- 4H-Ge, initially P63/mmc: PBE volume per atom 24.0 Å3/atom [experimental value: Ge (Fd-3m): volume = 22.64 Å³/atom (298 K, diffraction)]
- Li$_{6}$PBi in P-6m2, ε$_{biax}$ = -1.5% in the (0001) plane: PBE unit-cell edge length a 4.474 Å, c-axis length 8.075 Å, volumetric mass density 3.340 g/cm3, mean distance to the closest neighbouring atom 2.550 Å, d$_{min}$(P–first shell) 2.577 Å, longest P–X distance (X = first-shell neighbor) 2.861 Å
- VNb in Cmmm, ε$_{biax}$ = +2.4% in the (010) plane: LAK calculated band gap E$_{g}$ 0.00 eV
- Sn$_{2}$CdBa in Amm2: RPBE+SOC D(E) averaged from about 0.2 eV below to about 0.2 eV above E$_{F}$ 0.437 states/eV per atom
- OsMg$_{2}$H$_{6}$ in Fm-3m, ε$_{biax}$ = +1.5% in the (111) plane: GW (G₀W₀@PBE) calculated smallest direct gap 4.615 eV
- rock-salt NbC in Fm-3m, ε$_{biax}$ = +2.4% in the (001) plane: r2SCAN volume per atom 11.7 Å3/atom [experimental value: unstrained NbC (Fm-3m): volume = 11.16 Å³/atom (diffraction)]
- PAsO4 in Cmcm: HSEsol calculated band gap E$_{g}$ 2.34 eV
- Al$_{3}$GaAs$_{4}$ in P-3m1, ε$_{biax}$ = -3.6% in the (11-20) plane: PBEsol volume per atom 17.8 Å3/atom